rhombohedral TaW2N3 (R32), on the lattice of TaV2N3 | SCAN | electronic DOS in a window of about ±0.2 eV centered on the Fermi energy: 0.371 states/eV per atom
SiH4 (I-43m), at 1 GPa | mBEEF | electron effective mass: 0.91 m₀
tetragonal Ni2TlSe2 (I4/mmm) | r2SCAN | density: 7.917 g/cm³ | mean nearest-neighbour (NN) spacing: 2.561 Å | lattice constant a: 3.878 Å | cell length c: 13.38 Å | ⟨dNN⟩ (Ni site, 8-fold coordination): 2.546 Å [observed: a = 3.888, c = 13.413 Å (diffraction)]
MnS (I-4m2) | HSE03 | V/N: 22.2 Å^3/atom [observed: MnS (F-43m): volume 21.95 Å³/atom (diffraction)]
hexagonal KCuH3 (P6_3/mmc) | PBEsol | V/N: 12.6 Å^3/atom
r-BN, +3% shear strain between [1-100] and [11-20] | LDA | electron effective mass: 0.49 m₀
rhombohedral In2Al5As6Sb (R3m), +1.5% uniaxial strain along [1-100] | HSE06 | theoretical smallest valence-to-conduction band gap at the same k-point: 0.301 eV
hexagonal ZrNi2Sb (P6_3/mmc) | MS-B86bl | electronic DOS in a window of about ±0.2 eV centered on the Fermi energy: 0.707 states/eV per atom
Fe2Pt3Pd7 (C2/m), +5.4% shear strain between [010] and [100] | HSE12s | theoretical band gap: 0.00 eV
Ag2Zn3Al3 (R32) | vdW-DF-cx | V/N: 15.8 Å^3/atom
tetragonal KCdCl2Br (P4/mmm) | r2SCAN | theoretical band gap: 2.11 eV
trigonal Ag2InGaO4 (P-3m1) | MACE-MPA-0 (machine-learned potential) | V/N: 14.0 Å^3/atom
monoclinic RhNi2Cu5 (C2/m) | MACE-MPA-0 (machine-learned potential) | isotropic shear modulus μ (Hill approximation): 59.75 GPa | Young's modulus (Voigt–Reuss–Hill average): 158.7 GPa | Poisson's ratio (Hill): 0.328 | polycrystalline longitudinal elastic wave velocity vl: 5.018 km/s | S-wave velocity of the polycrystalline material: 2.539 km/s | elastic-constant Debye temperature TD: 369.6 K
ZrHfCu (P4/mmm) | PET-OMat-S (machine-learned potential) | isotropic shear modulus μ (Hill approximation): 48.22 GPa | Young's modulus (Voigt–Reuss–Hill average): 126.0 GPa | E − E(P4/nmm): 0.31 meV per atom | Poisson's ratio (Hill): 0.306 | polycrystalline longitudinal elastic wave velocity vl: 4.223 km/s | S-wave velocity of the polycrystalline material: 2.233 km/s
monoclinic LiAlSiGeO6 (P2) | HSE06 | theoretical smallest valence-to-conduction band gap at the same k-point: 6.459 eV | harmonic mean of the directional hole effective masses: 2.401 m₀
tetragonal MoCo2Pt (I4/mmm), at 7.5 GPa | PBEsol | lattice constant a: 4.199 Å | cell length c: 5.562 Å | density: 13.84 g/cm³ | mean nearest-neighbour (NN) spacing: 2.518 Å | min. Mo–1NN distance: 2.518 Å | maximum first-shell bond length around molybdenum: 2.969 Å
PbGe14Si (P3m1), at 1 GPa | LDA | electronic DOS in a window of about ±0.4 eV centered on the Fermi energy: 0.101 states/eV per atom
Co2PdNi3 (P2/m) | MACE-MPA-0 (machine-learned potential) | formation energy from the elements: 0.05 eV/atom
cubic Zr4Pt7Ge6 (Im-3m) | PET-OMat-S (machine-learned potential) | formation energy from the elements: -0.72 eV/atom
PbNb6O16 (Amm2) | SevenNet-l3i5 (machine-learned potential) | V/N: 13.6 Å^3/atom
monoclinic Hg3Zn4Te7 (Cm) | HSE06 | formation energy from the elements: -0.47 eV/atom
hexagonal BiSF (P6_3mc) | PET-MAD-S 1.6+D3(BJ) (machine-learned potential) | single-crystal elastic constant C44: 14.71 GPa | Poisson's ratio (Hill): 0.326
monoclinic Fr3CuAg2Bi2 (C2/m) | r2SCAN | electron effective mass: 0.19 m₀
Sr2Co2CuO5 (Amm2) | HSE06 (remark: doubtful: the cells may be in different spin or electronic states, so their differences needn't come from the stated change) | magnetization M: 0.58 μB per atom
triclinic Li2TlGaSe2Te2 (P1) | r2SCAN (remark: doubtful: the gap is so narrow that the bands may be crossed or inverted) | theoretical smallest valence-to-conduction band gap at the same k-point: 0.113 eV
cubic LuCuO3 (Pm-3m) | r2SCAN | V/N: 10.4 Å^3/atom
POCl3 (Pmn21), at 1.5 GPa | rev-vdW-DF2 | optical absorption threshold at 10 per micron: 5.106 eV | spectral reflectance at 589 nm: 8.882 % | n at 589 nm: 1.849 | k (589 nm): 0.000 | n at 193 nm: 2.194 | k (193 nm): 0.444
rhombohedral GeAs2Te4 (R3m), R3m order with 20% unlike pairs | MACE-MPA-0 (machine-learned potential) (remark: doubtful: it includes the strain energy of another functional's geometry) | relative energy taking the R-3m atomic ordering with 40% unlike-species pairs as zero: 3.287 meV per atom
orthorhombic Sc2Al2B3N7 (Imm2), on the lattice of Ga2Al2B3N7 | r²SCAN+rVV10 | theoretical band gap: 1.60 eV
BaLuP2O8 (P-3m1), at 2 GPa | HSE06 | V/N: 15.4 Å^3/atom
monoclinic Ni3AlZn2Ga (C2/m), -2.4% biaxial strain in the (010) plane, other dimensions held | r2SCAN | electronic DOS in a window of about ±0.2 eV centered on the Fermi energy: 0.459 states/eV per atom | strain-induced change in total energy: 17.81 meV per atom | direction-averaged in-plane stress σip (positive for tension): -9.456 GPa
monoclinic ScAg2BiS4 (P2/m) | AK13 | harmonic mean of the directional hole effective masses: 0.303 m₀ | median energy of optical transitions: 3.926 eV